Calculated properties

cubic ZrO2 (space group Fm-3m)
functional: DFT (PBE)
volume: 11.3 Å³ per atom
lab value: volume 11.34 Å³/atom (diffraction)